{"formula": "orthorhombic La-4310", "sg": "#64", "xc": "r2SCAN+D3", "cell length a [angstrom]": 5.391, "unit-cell parameter b [angstrom]": 27.774, "unit-cell edge length c [angstrom]": 5.478, "measured": "a = 5.413, b = 27.96, c = 5.462 Å (diffraction, on the paper's own axes)"}
{"formula": "Mn2SiO4", "sg": "Pnma", "xc": "PBE+D3", "remark": "D3 may have made this false", "calculated energy band gap [eV]": 1.33}
{"formula": "CrVO4-type indium orthovanadate", "xc": "PBE+D3", "bulk modulus B [GPa]": 79, "measured": "bulk modulus = 69 GPa (CrVO4-type)"}
{"formula": "orthorhombic dicadmium stannate", "xc": "r2SCAN, corrected for spin-orbit coupling", "E_f [eV/atom]": -1.54}
{"formula": "K2Sn2S5", "sg": "C2/c", "xc": "r2SCAN meta-GGA", "cohesive energy (E_c) [eV/atom]": 3.45}
{"formula": "CrB-type yttrium monosilicide", "xc": "DFT (PBEsol)", "cell length a [angstrom]": 4.234, "unit-cell parameter b [angstrom]": 10.457, "unit-cell edge length c [angstrom]": 3.806, "measured": "a = 4.251, b = 10.526, c = 3.826 Å (on the paper's own axes)"}
{"formula": "triclinic K₂Mn(SO₄)₂·2H₂O", "sg": "#2", "xc": "r2SCAN+rVV10", "cell length a [angstrom]": 6.473, "unit-cell parameter b [angstrom]": 7.194, "unit-cell edge length c [angstrom]": 10.622, "α [degrees]": 72.60, "lattice angle β [degrees]": 74.23, "γ [degrees]": 70.49}
{"formula": "monoclinic neodymium(III) phosphate (NdPO₄)", "sg": "#14", "xc": "optB88-vdW", "C33 [GPa]": 201, "C44 [GPa]": 55.9, "C66 [GPa]": 51.8}
{"formula": "sulvanite Cu₃S₄V", "xc": "r2SCAN+D3", "E_f [eV/atom]": -0.68}
{"formula": "chalcopyrite zinc germanium diphosphide", "sg": "#122", "xc": "r2SCAN+D4", "G (polycrystalline average) [GPa]": 56.0, "Young's modulus of a randomly oriented polycrystal [GPa]": 138, "polycrystalline Poisson's ratio ν": 0.235, "C11 [GPa]": 138, "C12 [GPa]": 59.9, "C13 [GPa]": 61.9}
{"formula": "ZrO2", "sg": "P42/nmc", "xc": "DFT (PBE)", "mean atomic volume [Å3/atom]": 11.5, "measured": "volume = 11.13 Å³/atom (diffraction)"}
{"formula": "full-Heusler Co₂SiTi", "xc": "vdW-DF3-opt2", "mean atomic volume [Å3/atom]": 11.7}
{"formula": "alpha-tristrontium phosphate", "xc": "r2SCAN meta-GGA", "cell length a [angstrom]": 5.391, "unit-cell edge length c [angstrom]": 19.821, "measured": "a = 5.378, c = 19.754 Å (diffraction)"}
{"formula": "hexagonal iridium trisilicide (IrSi₃)", "sg": "#186", "xc": "RPBE", "E_f [eV/atom]": 0.10}
{"formula": "Heusler GaMnRu₂", "xc": "DFT (PBEsol)", "remark": "in its own antiferromagnetic order", "magnetic moment [μ_B/atom]": 0.00}
{"formula": "orthorhombic sodium nitrite (NaNO₂)", "sg": "#44", "xc": "revPBE+D3", "remark": "without LO-TO splitting", "highest Γ-point phonon frequency [cm⁻¹]": 1313, "measured": "highest zone-centre phonon = 1327 cm⁻¹ (powder, Raman)"}
{"formula": "cubic barium zirconium oxide", "xc": "HSE06+D3", "remark": "the highest of several", "wavenumber of the LO mode at the zone centre [cm⁻¹]": 724}
{"formula": "orthorhombic strontium metaplumbate", "sg": "#62", "xc": "rVV10", "calculated energy band gap [eV]": 0.75, "measured": "band gap = 1.76 eV (optical)"}
{"formula": "CoTa2O6", "sg": "P42/mnm", "xc": "RPBE", "static dielectric constant ε_0": 42.4, "measured": "static permittivity = 29 (ceramic, at microwave frequency)"}
{"formula": "NaCl-type caesium fluoride", "xc": "r2SCAN0", "cell length a [angstrom]": 5.985, "measured": "a = 6.01 Å (rock-salt, 298 K)"}
{"formula": "hematite (diiron trioxide)", "xc": "vdW-DF-cx", "bulk modulus B [GPa]": 178, "measured": "bulk modulus = 231 GPa (powder, X-ray diffraction under hydrostatic compression below 30 kbar)"}
{"formula": "antiferroelectric potassium cyanide", "xc": "r2SCAN0, Reuss's bound, as under hydrostatic pressure", "bulk modulus B [GPa]": 17, "measured": "KCN (NaCl type, Fm-3m): bulk modulus = 14.3 GPa"}
{"formula": "huntite-type yttrium aluminium borate", "xc": "HSE06+D3", "cell length a [angstrom]": 9.237, "unit-cell edge length c [angstrom]": 7.170, "measured": "a = 9.285, c = 7.23 Å (huntite-type trigonal, 300 K, hexagonal setting, powder X-ray diffraction)"}
{"formula": "CdI2-type titanium(II) chloride", "xc": "optB86b-vdW", "m_spin(Ti) [Bohr magnetons]": 0.77}
{"formula": "AlH3", "sg": "R-3c", "xc": "DFT (PBEsol)", "E_f [eV/atom]": -0.03, "measured": "formation enthalpy = -0.0296 eV/atom (298 K)"}
{"formula": "m-lanthanum orthovanadate", "xc": "DFT-LDA", "mean atomic volume [Å3/atom]": 13.2, "measured": "volume = 13.91 Å³/atom (diffraction)"}
{"formula": "orthorhombic Ba₂BiInS₅", "sg": "#36", "case": "based on the r²SCAN-rVV10 crystal structure", "xc": "HLE17", "calculated direct band gap [eV]": 2.30}
{"formula": "monoclinic copper monoxide", "sg": "#15", "xc": "BEEF-vdW", "E_f [eV/atom]": -0.57, "measured": "formation enthalpy = -157.3 kJ/mol (tenorite, 298 K)"}
{"formula": "Hg3Se2Br2", "sg": "C2/m", "xc": "revPBE+D3", "E_f [eV/atom]": -0.33}
{"formula": "B2 thallium monochloride", "xc": "RPBE", "C33 [GPa]": 32.2, "C44 [GPa]": 1.0, "C66 [GPa]": 1.0, "measured": "C44 = 7.69 GPa (single crystal)"}
{"formula": "Hg7InS6Cl5", "sg": "P-1", "xc": "HSE06+D3", "cell length a [angstrom]": 7.350, "unit-cell parameter b [angstrom]": 10.312, "unit-cell edge length c [angstrom]": 13.709, "α [degrees]": 108.82, "lattice angle β [degrees]": 104.88, "γ [degrees]": 94.10}
{"formula": "rutile osmium(IV) oxide", "xc": "HSEsol", "m_spin(Os) [Bohr magnetons]": 0.83}